{"compound": "rock-salt NaCl", "space_group": "Fm-3m", "method": "PBE", "volume [Å3/atom]": 23.1, "experiment": "volume 22.19 Å³/atom (diffraction)"}
{"compound": "SrSnO₂", "space_group": "P2₁/m", "method": "PBEsol", "volume [Å3/atom]": 20.3}